zirconium copper gallium carbide Zr4CuGaC2 in P-6m2; SevenNet-0 (machine-learned potential); Hill shear modulus 44.17 GPa; modulus of elasticity (Hill average) 118.6 GPa; stiffness matrix element C11 182.5 GPa; stiffness matrix element C12 90.61 GPa; stiffness matrix element C13 100.5 GPa; stiffness matrix element C33 179.7 GPa
B2 Ba1 O6 Sr1 Zn1 in Cm; MACE-MPA-0 (machine-learned potential); Hill shear modulus 35.00 GPa; modulus of elasticity (Hill average) 89.51 GPa; Hill-averaged Poisson ratio 0.279; aggregate compressional wave velocity VP 4.891 km s⁻¹; polycrystalline transverse sound velocity 2.709 km s⁻¹; ΘD (elastic) 383.0 K
magnesium cobalt manganese oxide MgCo3Mn6O16 in P3m1; SevenNet-l3i5 (machine-learned potential) (remark: not the ground state); Hill shear modulus 43.91 GPa; modulus of elasticity (Hill average) 117.9 GPa; highest Γ-point phonon frequency of the simulation cell 630.2 cm-1; mixing enthalpy with respect to P63mc Mg2Mn3O8 and P63mc Co2Mn3O8 0.622 meV per atom; Hill-averaged Poisson ratio 0.342; aggregate compressional wave velocity VP 6.245 km s⁻¹
cesium tin hydride Cs2SnH6 in P-3m1; PBEsol; Hill shear modulus 11.08 GPa; modulus of elasticity (Hill average) 27.31 GPa; stiffness matrix element C11 38.91 GPa; stiffness matrix element C12 12.13 GPa; stiffness matrix element C13 9.23 GPa
ordered GaP0.8Sb0.2 in I-4m2; GFN1-xTB (tight binding); Hill shear modulus 32.34 GPa; modulus of elasticity (Hill average) 83.45 GPa; stiffness matrix element C11 118.2 GPa; stiffness matrix element C12 30.59 GPa; stiffness matrix element C13 50.04 GPa; stiffness matrix element C33 98.81 GPa
Hf1 O4 Si1 in P21/m; r2SCAN; Hill shear modulus 72.89 GPa; modulus of elasticity (Hill average) 189.1 GPa; Hill-averaged Poisson ratio 0.297; aggregate compressional wave velocity VP 5.971 km s⁻¹; polycrystalline transverse sound velocity 3.207 km s⁻¹; vs experiment: Hf1 O4 Si1 (I41/amd): Young's modulus 297 GPa (powder, nanoindentation)
barium gallium tantalum oxide Ba2GaTaO6 in Fm-3m; PBEsol; Hill shear modulus 91.13 GPa; modulus of elasticity (Hill average) 231.8 GPa; stiffness matrix element C11 257.6 GPa; stiffness matrix element C12 125.2 GPa; stiffness matrix element C44 112.9 GPa
calcium aluminum vanadium oxide Ca2AlVO6 in Fm-3m; PBEsol; Hill shear modulus 114.0 GPa; modulus of elasticity (Hill average) 285.5 GPa; stiffness matrix element C11 327.7 GPa; stiffness matrix element C12 124.6 GPa; stiffness matrix element C44 123.1 GPa
intermetallic FeNi7 in Fm-3m; EAM (force field); Hill shear modulus 78.10 GPa; modulus of elasticity (Hill average) 203.3 GPa; stiffness matrix element C11 223.7 GPa; stiffness matrix element C12 144.1 GPa; stiffness matrix element C44 122.3 GPa; Hill-averaged Poisson ratio 0.301
yttrium indium oxide Y3InO in Pm-3m; MACE-MPA-0 (machine-learned potential); Hill shear modulus 46.38 GPa; modulus of elasticity (Hill average) 114.2 GPa; stiffness matrix element C11 126.9 GPa; stiffness matrix element C12 42.61 GPa; stiffness matrix element C44 49.43 GPa; Hill-averaged Poisson ratio 0.231
Ag1 Ba1 Na1 Se4 Sn1 in I-4; SevenNet-0 (machine-learned potential); Hill shear modulus 6.06 GPa; modulus of elasticity (Hill average) 16.90 GPa; stiffness matrix element C11 46.94 GPa; stiffness matrix element C12 24.80 GPa; stiffness matrix element C13 18.44 GPa; stiffness matrix element C33 31.90 GPa
scandium indium aluminum oxide ScIn2AlO6 in C2/m; MACE-MPA-0+D3(BJ) (machine-learned potential); Hill shear modulus 82.23 GPa; modulus of elasticity (Hill average) 212.4 GPa; Hill-averaged Poisson ratio 0.291; aggregate compressional wave velocity VP 6.884 km s⁻¹; polycrystalline transverse sound velocity 3.736 km s⁻¹; ΘD (elastic) 554.6 K
Mg2Cd2Zn2Te5Se in C2; PET-MAD-S 1.6 (machine-learned potential); Hill shear modulus 17.07 GPa; modulus of elasticity (Hill average) 45.04 GPa; highest Γ-point phonon frequency of the simulation cell 284.8 cm-1; mixing enthalpy with respect to Imm2 MgCdZnSe3 and Imm2 MgCdZnTe3 3.419 meV per atom; Hill-averaged Poisson ratio 0.319; aggregate compressional wave velocity VP 3.592 km s⁻¹
Cd2 Hg1 S2 Se1 in Imm2; Stillinger-Weber (force field); Hill shear modulus 32.13 GPa; modulus of elasticity (Hill average) 81.63 GPa; Hill-averaged Poisson ratio 0.270; aggregate compressional wave velocity VP 4.097 km s⁻¹; polycrystalline transverse sound velocity 2.298 km s⁻¹; ΘD (elastic) 257.5 K
Ag8SF6 in R-3; PBEsol; Hill shear modulus 8.10 GPa; modulus of elasticity (Hill average) 23.45 GPa; stiffness matrix element C11 88.31 GPa; stiffness matrix element C12 74.32 GPa; stiffness matrix element C13 68.95 GPa; stiffness matrix element C33 76.77 GPa
C1 I1 La1 N2 in P21/m; PBEsol; Hill shear modulus 37.84 GPa; modulus of elasticity (Hill average) 96.49 GPa; Hill-averaged Poisson ratio 0.275; aggregate compressional wave velocity VP 4.640 km s⁻¹; polycrystalline transverse sound velocity 2.586 km s⁻¹